Simulation summary

* LaCd3Bi3 [R-3, No. 148]: r2SCAN formation energy -0.38 eV/atom
* BaCaMn2O6 [C2221, No. 20]: PBEsol largest atomic moment 2.19 μB, magnetisation 0.00 T, lead of parallel spins over the best other order -140 meV per magnetic atom
* NiScF6 [C2, No. 5]: r²SCAN+U net magnetic moment 0.12 μB/atom
* SeOBr2 [P21/c]: r²SCAN+D4 theoretical least direct gap 2.13 eV
* LaPtSn [P-6m2, No. 187]: r2SCAN formation energy -1.11 eV/atom
* GdInF6 [R-3, No. 148]: r2SCAN largest atomic moment 6.84 μB, magnetisation 0.54 T, lead of parallel spins over the best other order 0.0 meV per magnetic atom
* V3Fe2RuSb3 [Imm2, No. 44]: r²SCAN+rVV10 bulk modulus 105 GPa
* BrCl7O2 [P1]: rev-vdW-DF2 formation energy -0.01 eV/atom
* Ti4C3N [Pm-3m, No. 221]: r2SCAN density 5.04 g/cm³, energy above competing phases -2 meV/atom, cohesive energy 7.05 eV/atom, states at Fermi level 0.21 per eV per atom
* RbGeCl3 [P21/m, No. 11]: r²SCAN+rVV10 volume 29.6 Å³/atom; vs expt.: volume = 30.86 Å³/atom (diffraction)
* CaPdH2 [P4/mmm, No. 123]: PBE formation energy -0.56 eV/atom
* KBiCdO4 [P21/m, No. 11]: HSE06 theoretical band gap 2.21 eV